Computed values

We ran r²SCAN on Ba11Gd4O17 (space group P-1) and found that its volumetric mass density is 6.21 g/cc, its formation energy with respect to competing phases is 87 meV/atom and its cohesive energy (E_coh) is 5.70 eV per atom.
When Sc3Cr2Si3 (space group Cmcm) (double counting: fixed, kelvin: 600) is calculated with PBEsol+DMFT at 600 K with a fixed double counting, the spectral weight on magnetic ions normalised to the total at the poorer edge of the DMFT energy gap, assigned 0 if there is no gap or a broad band sets it is 0.0 %.
We ran r²SCAN on Cs4Mn5Fe3As8 (space group C222) and found that its magnetic moment is 0.0 μB per atom.
When Bi2CdMnO6 (space group R3) is calculated with r2SCAN+rVV10, the formation energy per atom is -1.5 eV per atom.
When Gd2Zn2O2S3 (space group I-4m2) is calculated with PBE, the magnetic moment is 0.0 μB per atom.
We ran PBE on cubic potassium niobium oxide and found that its bulk modulus is 176 GPa. In experiments on KNbO3 (orthorhombic, Amm2), the bulk modulus is 143 GPa (300 K, isothermal, Murnaghan fit to 12 GPa, high-pressure X-ray diffraction).
We ran r2SCAN+U on VH2P3O10 (space group P21/c) (remark: the magnetic order is undecided) and found that its magnetic moment is 0.1 μB per atom.
We ran PBE on alpha-sodium antimony disulfide and found that its magnetic moment is 0.0 μB per atom.
We ran optB86b-vdW on cesium tetrachlorogallate (space group Pmn21) and found that its V/N is 33 A^3/atom. As measured, CsGaCl4 (Pnma) has a volume of 31.91 Å³/atom (diffraction).
When BaSrCaN2 (space group P3m1) is calculated with r²SCAN, the calculated E_gap is 1.3 eV.
When Cs3K2Os2O11 (space group P1) is calculated with r²SCAN (remark: the magnetic order is undecided), the magnetic moment is 0.1 μB per atom.
When RbLiLu2O4 (space group P-6m2) is calculated with r2SCANh, the magnetic moment is 0.0 μB per atom.
When KCu3O4 (space group Cmmm) is calculated with r²SCAN, the formation energy per atom is -0.9 eV per atom.
When LiNdS2 (space group R-3m) is calculated with r²SCAN, the bulk modulus is 46 GPa.
We ran G0W0 from r2SCAN on RbLuMg3Se5 (space group R3m) and found that its smallest direct quasiparticle gap from G0W0 on top of r2SCAN is 4.07 eV and its minimum direct gap minus fundamental gap from G0W0 on top of r2SCAN is 0.15 eV.
When BaTaO2(OH)3 (space group P1) is calculated with r2SCAN+rVV10, the bulk modulus is 75 GPa.